DFT results

elpasolite Cs2NaBiF6 (Fm-3m) / r2SCAN+rVV10 / volume 19 Å³/atom; vs lab value: volume = 19.40 Å³/atom (diffraction)
InMn3O5 (R3m, rhombohedral) / r2SCAN+U / density ρ 5.31 g/cm3 / formation energy ΔEcp relative to the most competing phases 16 meV per atom